Task: estimate the DFT-r2SCAN result for cubic Ba2ZrTiO6 [Fm-3m].
Answer: computed min. direct gap 2.812 eV

Q: What does DFT (LDA) give for Pb2ZrTiO6 [Pmm2] (+1.6% biaxial strain in the (001) plane)?
A: The computed min. direct gap is 2.261 eV.

Q: What does HSE06@PBE give for NaCl-type LiH?
A: The computed min. direct gap is 3.985 eV.

Q: What does LDA+SOC give for GaAl2P3 [P3m1]?
A: The computed min. direct gap is 1.946 eV.

Q: What does PBEsol+D3(BJ) give for orthorhombic NaNO2 [Imm2]?
A: The computed min. direct gap is 2.591 eV.
In the lab, NaNO2 (Imm2) shows an optical gap of 3.22 eV (77 K, optical absorption onset).

Task: estimate the mBJ result for Hf3SiO8 [P2/m].
Answer: computed min. direct gap 4.703 eV

Q: What does HSEsol give for rhombohedral Cu4PbP10 [R3m]?
A: The computed min. direct gap is 1.546 eV.

Q: What does LDA (VWN) give for orthorhombic HgBe3S2Se2 [Pmm2] (+2% biaxial strain parallel to (010))?
A: The computed min. direct gap is 1.369 eV.